First-principles data

Q: What does PBE give for SnO2 (P3221)?
A: The computed minimum direct band gap is 1.968 eV.
Experiment gives SnO2 (rutile, P42/mnm) a band gap of 3.5 eV.

Task: estimate the PBEsol result for the lead zirconium titanium oxide Pb₂ZrTiO₆ (Pmm2, orthorhombic).
Answer: computed maximum gap around the Fermi energy 2.325 eV and computed HOMO-LUMO gap 2.325 eV

Q: What does vdW-DF-cx give for nickel incorporated on the copper sublattice in magnesium copper arsenide MgCuAs (P4/nmm, tetragonal) (1 in every 8 substituted) (remark: doubtful)?
A: The D(E) averaged from about 0.4 eV below to about 0.4 eV above EF is 0.165 states/eV per atom.

Q: What does PBEsol give for InAl2As3 (P3m1) (under -1% of biaxial strain in the (0001) plane ({111} on the underlying cubic axes))?
A: The computed maximum gap around the Fermi energy is 0.796 eV and the computed HOMO-LUMO gap is 0.796 eV.

Task: estimate the PBE result for the (110) facet of aluminum arsenide AlAs (12.2 Å thick).
Answer: computed energy gap 1.03 eV
In experiments on bulk AlAs (F-43m), the band gap is 2.16 eV.

Task: estimate the HSE06@PBE result for the (001) tetragonal LiInO₂ surface (4.8 Å thick).
Answer: computed energy gap 2.06 eV
In experiments on LiInO2 (I41/amd), the optical gap is 4.0 eV (from a Tauc plot, at an unstated temperature, by diffuse reflectance, on a powder).

Q: What does SevenNet-0 (machine-learned potential) give for chlorine incorporated on the oxygen sublattice (next to 2 P) in cubic ZrP₂O₇ (Pa3̄, cubic) (1 in every 28 substituted)?
A: The substitutional energy is 3.67 eV.

Task: estimate the MACE-MPA-0+D3(BJ) (machine-learned potential) result for a nanosheet of In₂TeSe (R3m, rhombohedral) (3L).
Answer: cleavage energy Ecl 0.31 J m-2

Q: What does PET-OMat-S (machine-learned potential) give for the (110) surface of ScTaGe4 (F222) (8.9 Å film)?
A: The surface energy per unit area is 1.41 J m-2.

Q: What does PBE+U give for anti-CdI2-type Ti2O (P-3m1)?
A: The D(E) averaged from about 0.4 eV below to about 0.4 eV above EF is 0.403 states/eV per atom.

Q: What does PET-OMat-S (machine-learned potential) give for L10 NiCu (P4/mmm)?
A: The E_form is 0.04 eV atom⁻¹.

Task: estimate the PBE result for a neutral aluminum self-interstitial in cubic Laves phase SrAl₂ (Al-rich limit, 24-atom supercell) (remark: doubtful: it includes the strain energy of another functional's geometry).
Answer: formation energy 2.15 eV

Q: What does PBEsol give for Ge substituting for Al (next to 8 Al and 4 Cu) in Cu2Al3 (I4/mmm) (1 in 15)?
A: The substitutional energy is 0.30 eV.

Task: estimate the PBE result for the (110) intermetallic Ni₂InSn surface (Fm3̄m, cubic) (4.5 Å thick) (remark: doubtful).
Answer: D(E) averaged from about 0.2 eV below to about 0.2 eV above EF 0.573 states/eV per atom

Task: estimate the PBEsol result for HgZn₃S₂Te₂ (P3m1, trigonal).
Answer: lattice parameter a 4.132 Å and c lattice constant 27.14 Å

Task: estimate the PBEsol result for the hafnium vanadium oxide Hf₃VO₈ (C2/m, monoclinic).
Answer: net magnetic moment μ 0.08 μ_B/atom